Simulation summary

compound  symmetry  case  method  remark  result  experiment
KAlTe2  P42/m, tetragonal  +3% biaxial (001) strain at constant perpendicular cell length  GW (G₀W₀@r2SCAN)  -  computed band gap 3.95 eV  -
Pb2CdS2Se  C2/m, monoclinic  -  DFT-PBEsol  -  formation energy -0.53 eV per atom  -
cubic K2SnBr6  -  -  hybrid DFT (HSE06)  -  computed band gap 2.24 eV  -
Cu3TaSe4  I-42m, tetragonal  -  DFT (r2SCAN)  doubtful  mean electron effective mass 0.46 electron masses  -
KTe  Pbam, orthorhombic  -  hybrid DFT (HSE06)  -  computed band gap 1.49 eV  -
NbS  P-6m2, hexagonal  +0.75% strain applied along the [1-100] axis  PBEsol+DMFT  -  largest lasting moment of a d shell in the paramagnet 0.103 μB; largest instantaneous moment of a d shell 1.719 μB; mass enhancement of the quasiparticles 1.120  -
ZrGe2  P6222, hexagonal  with the lattice vectors of TiGe2  DFT (r2SCAN)  -  density of states within about 0.2 eV of the Fermi level 0.359 states/eV per atom  -
CuCNS  P63mc, hexagonal  -  DFT (LDA)  -  computed smallest direct gap 2.349 eV  CuCNS (rhombohedral beta-CuCNS, R3m): smallest direct gap = 3.84 eV (film, UV-vis absorption)